Calculated properties

* Na3BiSe3 [P213], at p = 2 GPa: PET-OMat-S+D3(BJ) (machine-learned potential) atomic volume 22.6 Å³ per atom
* KNbO3 [Pm-3m], +0.75% (001) biaxial strain: PBEsol density ρ 4.662 g/cm³, average nearest-neighbor distance 2.163 Å, shortest K–neighbor distance in the first coordination shell 2.826 Å, distance from K to its farthest first-shell neighbor 2.840 Å, strain component in the direction normal to (001) -0.260 % [expt.: unstrained KNbO3 (cubic perovskite, Pm-3m): density 4.634 g/cm³ (calculated from crystal structure)]
* In2O3 [Pbcn]: PBEsol (remark: doubtful) directionally averaged hole effective mass (harmonic mean) 2.067 mₑ
* VCrCl6, nanosheet, uniaxial strain of +1% in the sheet plane, transverse to the shortest primitive vector, no Poisson relaxation: PBE maximum site-projected spin moment 3.022 μ_B
* ZrAu [Pm-3m]: PBEsol (remark: doubtful) DOS within ~0.2 eV of E_F 1.330 states/eV per atom
* SnSi4C5 [I-4m2]: PBE+D3(BJ) (remark: doubtful: it includes the strain energy of another functional's geometry) E_f -0.03 eV per atom
* Li3PO4 [I4/mmm]: PBEsol effective mass of electrons 1.04 mₑ
* CdI2-type FeBr2, under uniaxial strain of -1% in the [11-20] direction: rev-vdW-DF2 DOS within ~0.2 eV of E_F 0.926 states/eV per atom, average Fermi velocity 1.253 10⁵ m/s, spin polarisation of the electronic states near the Fermi level -100 %, maximum site-projected spin moment 3.449 μ_B, strain energy 0.454 meV atom⁻¹, uniaxial stress (+ tensile, − compressive) -0.596 GPa [expt.: unstrained FeBr2 (CdI2-type, P-3m1): ordered moment 4.4 μB (for Fe)]
* monoclinic WP2, under uniaxial strain of +3% in the [001] direction: PBEsol distance from P to its farthest first-shell neighbor 2.811 Å, mean ε_trans -0.822 %
* Pt4GeV [P-6m2]: PBEsol net magnetic moment μ 0.22 Bohr magnetons per atom
* Ti8Mo4CN3 [P-3m1], at p = 16 GPa: r2SCAN+SOC DOS within ~0.4 eV of E_F 0.767 states/eV per atom
* NiMn [P4/mmm], under uniaxial strain of +1.5% in the [001] direction: MEAM (force field) atomic volume 11.7 Å³ per atom [expt.: unstrained NiMn (P4/mmm): volume 11.89 Å³/atom (diffraction)]
* WMo3N4 [P2/m], under uniaxial strain of +3% in the [010] direction: LDA computed band gap 0.00 eV
* MoWS4, nanosheet, uniaxial strain of +4.5% in the sheet plane, transverse to the shortest primitive vector, no Poisson relaxation: PBE computed smallest direct gap 1.467 eV
* W3MoS6Se2 [Imm2]: PET-MAD-S 1.6+D3(BJ) (machine-learned potential) bulk modulus B 53 GPa
* In2GaAlSb4 [Pmm2], +3% axial strain along [010] at fixed cross-section: PBEsol strain energy 6.301 meV atom⁻¹, uniaxial stress (+ tensile, − compressive) 2.212 GPa